DFT results

Calculations on HfSO5 (Pnma) with PBE yield a lowest optical phonon at the zone centre (negative if imaginary) of -37.83 cm⁻¹.
Calculations on SnBi2P2I2 (R3m) (at 6 GPa) with PBE+D3(BJ) yield a density of states within about 0.2 eV of the Fermi level of 0.470 states/eV per atom.
Calculations on BiRuFe2O6 (bismuth ruthenium iron oxide) (R3) (at 5 gigapascals) with r²SCAN (remark: not the ground state) yield a net moment of 0.70 μB per atom.
With PBE, we obtain for CoNiSi4 (cobalt nickel silicide) (R-3m) (uniaxial strain ε = +1.5% along [0001]) a density of states within about 0.2 eV of the Fermi level of 0.183 states/eV per atom.
With r²SCAN, we obtain for spinel CoNi2S4 a volume of 14.5 Å³ per atom.
Calculations on PbTaNb2O6 (lead tantalum niobium oxide) (Amm2) with LDA (remark: doubtful) yield a mean distance from the Pb site to its 10 nearest neighbours of 2.740 Å.
Calculations on NbTi3Si2Ge2 (Pmmm) with PET-OMAD-S (machine-learned potential) yield a volume of 15.2 Å³ per atom.
With WC, we obtain for a sheet of TlGaSSe a calculated band gap of 0.43 eV.
With PET-OMat-S (machine-learned potential), we obtain for the Fe-Pt-Ni compound Fe2PtNi (P2/m) a shear modulus (Hill average) of 82.75 GPa, a Young's modulus (Hill average) of 212.6 GPa, a Poisson's ratio (Hill average) of 0.285, a longitudinal speed of sound in a polycrystal of 4.800 km/s, a transverse speed of sound in a polycrystal of 2.633 km/s and an elastic Debye temperature of 374.5 K.
Calculations on CoSnH3 (cobalt tin hydride) (Cmcm) (at 4 gigapascals) with rVV10 yield a lattice constant a of 3.237 Å, a lattice constant b of 13.12 Å, a lattice constant c of 4.745 Å, a density of 5.955 g/cm³ and a mean distance to the nearest neighbour of 1.477 Å.
Calculations on a two-dimensional (2D) nanosheet of ZrSnSe4 (zirconium tin selenide) (in-plane εxx = εyy = +1.5%) with r²SCAN yield an energy relative to the unstrained cell of 4.513 meV/atom and a mean in-plane stress, positive in tension of 1.099 N/m.
Calculations on InGaPAs (Pmm2) (uniaxial strain ε = +2.4% along [010]) with LDA yield an energy relative to the unstrained cell of 4.032 meV/atom and a uniaxial stress, positive in tension of 2.353 GPa.
With PBEsol, we obtain for Zn2SbBr (P3m1) a lattice constant a of 4.363 Å, a lattice constant c of 6.793 Å, a density of 4.928 g/cm³ and a mean distance to the nearest neighbour of 2.583 Å.
Calculations on NaScSi2O6 (C2/c) with LDA yield a calculated band gap of 5.04 eV.
Calculations on the Nb-Au compound NbAu2 (P6/mmm) (at 3 gigapascals) with rSCAN yield a density of states within about 0.2 eV of the Fermi level of 0.286 states/eV per atom.
With PBE, we obtain for BaTi2HfO6 (barium titanium hafnium oxide) (R32) a density of states within about 0.2 eV of the Fermi level of 0.365 states/eV per atom, a spin polarisation near the Fermi level of 60.10 % and a largest spin moment on one atom of 0.706 μB.
With RPBE, we obtain for FeGe2 (iron digermanide) (Fmmm) (at 20 gigapascals) a density of states within about 0.4 eV of the Fermi level of 0.431 states/eV per atom and a largest spin moment on one atom of 1.052 μB. As measured, FeGe2 (tetragonal Al2Cu type, I4/mcm) at ambient pressure has an ordered moment of 1.2 μB (for Fe).
Calculations on SnPb5Si2 (tin lead silicide) (P3m1) with r2SCAN+SOC yield a volume of 34.8 Å³ per atom.
Calculations on SnGe4SeTe4 (Cm) with rVV10 (remark: doubtful: it relaxed to a cell whose proportions differ from the given one's by over 8%) yield a mean electron mass of 0.24 electron masses.
With WC, we obtain for FeNiB (iron nickel boride) (Ima2) (ε_biax = +3.6% in the (001) plane, all other strains zero) a calculated band gap of 0.00 eV.
Calculations on the Y-Cu compound YCu (Pnma) (in the YNi lattice) with PBEsol yield a mean distance to the nearest neighbour of 2.670 Å and a mean distance from the Cu site to its 2 nearest neighbours of 2.488 Å.
With LDA, we obtain for rock-salt germanium carbide an elastic constant C44 of 153.8 GPa, a Poisson's ratio (Hill average) of 0.244, a longitudinal speed of sound in a polycrystal of 7.020 km/s, a transverse speed of sound in a polycrystal of 4.087 km/s and an elastic Debye temperature of 629.1 K.
With PET-OMat-S (machine-learned potential), we obtain for the Ti-Bi compound TiBi (P6_3/mmc) a volume of 24.3 Å³ per atom.
Calculations on Ca3AsCl3 (Pm-3m) with PET-MAD-S 1.6 (machine-learned potential) yield an energy of formation of -2.32 eV per atom.